DFT results

## HfMoSn2Se8, point defect Ga_{Sn} in a sheet, substituted fraction x = 1/6
DFT-HSE06 results
remark: doubtful: the cells may differ in a second way, such as a distortion that only some of them made, so their differences needn't come from the stated change
work function: 5.76 eV

## Zr2FeSi2 (100) in P4/mbm, No. 127, 12.3 Å thick film
DFT-PBEsol results
surface energy γ: 2.34 J m-2

## ordered Ga0.25Al0.75N in Cc, No. 9, point defect V_{Al}^{0} (site 2 of 3), periodic cell with 32 atoms
DFT-PBEsol results
remark: doubtful: the cell isn't fully relaxed
total magnetization of the cell: 1 μ_B
highest spin moment of any atom: 0.491 μ_B

## YIrGe in Pnma, No. 62, point defect V_{Ge}^{0}, periodic cell with 24 atoms
HSEsol results
density of electronic states g(E) within roughly 0.4 eV on either side of the Fermi level: 0.355 states/eV per atom

## CdHg2SSeTe in Imm2, No. 44
DFT (LDA) results
remark: doubtful: it includes the strain energy of another functional's geometry
enthalpy of mixing ΔH_mix from the Imm2 end members Cd3SSeTe and Hg3SSeTe: -15.3 meV per atom

## Zr2Ni2In (110) in Cmmm, No. 65, 15.0 Å thick film
MVS results
work function: 3.74 eV

## TlMnAsI6 in P312, No. 149
GAM results
net spin moment: 0.56 μ_B/atom

## MgPb2S3 (10-10) in P-3m1, No. 164, 13.8 Å thick film
DFT (LDA) results
theoretical direct gap E_g,dir: 1.110 eV

## MgScCu2Ga2 in P-3m1, No. 164
r2SCAN+D3(BJ) results
theoretical E_gap: 0.00 eV

## purple plague (gold dialuminide) in Fm-3m, No. 225
DFT-r2SCAN results
cell parameter a: 6.010 Å
expt.: a = 5.998 Å (fluorite)

## FePt2Pd2Ni3 in P2/m, No. 10
DFT-PBEsol results
net spin moment: 0.79 μ_B/atom

## 1T-titanium disulphide in P-3m1, No. 164
DFT-HSE06 results
theoretical maximum gap around the Fermi energy: 0.607 eV
theoretical occupied-unoccupied gap: 0.607 eV
expt.: band gap = 0.3 eV (give or take 0.1, an indirect gap, at an unstated temperature, by angle-resolved photoemission, on a nearly stoichiometric sample)

## AuAg2S2 in I4/mmm
DFT-PBEsol results
remark: without LO-TO splitting
highest phonon wavenumber at q = 0 (without LO–TO splitting): 324 cm^-1

## Pt2NiAg (110) in P4/mmm, No. 123, 5.8 Å thick film
EAM (force field) results
surface energy γ: 2.03 J m-2

## WNi2 (110) in Immm, No. 71, 4.2 Å thick film
PET-OMat-S (machine-learned potential) results
surface energy γ: 2.35 J m-2

## Ga3SiCN3 in Pm, No. 6
MS-B86bl results
theoretical E_gap: 2.67 eV

## Hf3Ge2 in P4/mbm, No. 127, point defect Ni_{Hf} (4-fold site), substituted fraction x = 1/18
PBEsol+DMFT results
largest paramagnetic-state d-shell local moment at long times: 0.189 μ_B
maximum equal-time d-shell moment: 1.045 μ_B

## PtPdNi3 in C2/m, No. 12
DFT-PBEsol results
density of electronic states g(E) within roughly 0.4 eV on either side of the Fermi level: 1.480 states/eV per atom
DOS spin polarization near E_F: -52.83 %
highest spin moment of any atom: 0.801 μ_B

## K2BC3N3 (010) in Fdd2, No. 43, 6.6 Å thick film
DFT-PBEsol results
IP: 3.91 eV

## Cs2SnCl4Br2 (100) in I4/mmm, No. 139, 3.8 Å thick film
DFT-r2SCAN results
conduction band minimum below the vacuum level: 3.92 eV

## Ti6CN2 in P4_2/mnm, No. 136, point defect As_{N}, substituted fraction x = 1/8
DFT-HSE06 results
density of electronic states g(E) within roughly 0.4 eV on either side of the Fermi level: 0.377 states/eV per atom

## Pt5Al (101) in P4/mmm, No. 123, 10.8 Å thick film
DFT-r2SCAN results
theoretical E_gap: 0.00 eV

## Ti5Co4Cu (110) in P4/mmm, No. 123, 8.3 Å thick film
PET-OMat-S (machine-learned potential) results
surface energy γ: 1.62 J m-2

## tricopper silicide (111) in Pm-3m, No. 221, 6.2 Å thick film
DFT (LDA) results
density of electronic states g(E) within roughly 0.2 eV on either side of the Fermi level: 0.382 states/eV per atom